{"formula": "tetragonal CaZrV2O8 (calcium zirconium vanadium oxide)", "sg": "I-4m2", "case": "(1 0 0) face", "xc": "r2SCAN meta-GGA", "adsorption energy of H on an anion [eV]": -0.11}
{"formula": "monoclinic Mg2ZnTe3 (magnesium zinc telluride)", "sg": "Cc", "case": "chlorine interstitial", "xc": "r2SCAN+rVV10", "volume that one added Cl atom takes up [Å³]": 17.2, "change of the cell's net moment with one Cl atom added [μB]": 0.00}
{"formula": "monoclinic thulium niobate", "xc": "r2SCAN meta-GGA", "formation energy [eV per atom]": -3.51}
{"formula": "triclinic Pb15WS48 (lead tungsten sulfide)", "sg": "P1", "xc": "HSE06 hybrid DFT", "calculated band gap [eV]": 1.06}
{"formula": "rhombohedral TlGe3SbTe5", "sg": "R3m", "xc": "r2SCAN+rVV10", "density [g/cm³]": 6.69, "energy above competing phases [meV/atom]": 26, "cohesive energy [eV/atom]": 3.10}
{"formula": "BiTeSe4", "sg": "P2/m", "case": "(11-1) surface", "xc": "r2SCAN+rVV10", "work function [eV]": 5.12}
{"formula": "tetragonal Ni13Zn3 intermetallic", "sg": "I4/mmm", "xc": "r2SCAN meta-GGA", "root-mean-square Fermi velocity [10⁵ m/s]": 3.72, "plasma frequency along a [eV]": 5.21, "plasma frequency along b [eV]": 5.21, "plasma frequency along c [eV]": 4.65}
{"formula": "ZrMn6AlSn5", "sg": "P-6m2", "xc": "r2SCAN meta-GGA", "largest atomic moment [μB]": 3.50, "magnetisation [T]": 0.00, "size of the spin polarisation at Fermi level [%]": 0.00, "lead of parallel spins over the best other order [meV per magnetic atom]": -26}
{"formula": "orthorhombic La3Pd4Ge4 (lanthanum palladium germanide)", "sg": "Immm", "xc": "r2SCAN meta-GGA", "volume [Å³ per atom]": 21.4}
{"formula": "NiSO4", "sg": "Cmcm", "measured": "volume = 10.68 Å³/atom (diffraction)", "xc": "r2SCAN+U+rVV10", "volume [Å³ per atom]": 10.5}
{"formula": "cubic Zr3WN6 (zirconium tungsten nitride)", "sg": "Ia-3", "xc": "HSE06 hybrid DFT", "calculated least direct gap [eV]": 1.86, "calculated band gap with spin-orbit coupling [eV]": 1.83}
{"formula": "orthorhombic Na3AgO2 (sodium silver oxide)", "sg": "Ibam", "measured": "volume = 14.74 Å³/atom (diffraction)", "xc": "r2SCAN meta-GGA", "volume [Å³ per atom]": 14.4}
{"formula": "(0 0 1) tetragonal CuIn2PSe2 surface", "sg": "I-4m2", "xc": "r2SCAN+rVV10", "semilocal electron affinity [eV]": 4.68, "semilocal ionisation energy [eV]": 4.92}
{"formula": "orthorhombic AgBiSCl2", "sg": "Cmcm", "xc": "optB86b-vdW", "magnetic moment [μB per atom]": 0.00}
{"formula": "orthorhombic Cd2ZnTe2Se", "sg": "Cmc21", "case": "cobalt interstitial", "xc": "r2SCAN+rVV10", "volume that one added Co atom takes up [Å³]": 20.2, "change of the cell's net moment with one Co atom added [μB]": 1.5}
{"formula": "orthorhombic AgZnGaTe3 (silver zinc gallium telluride)", "sg": "C2221", "xc": "a fit to the RPA's screening (on r2SCAN's bands)", "inverse range of the screening [Å⁻¹]": 1.16}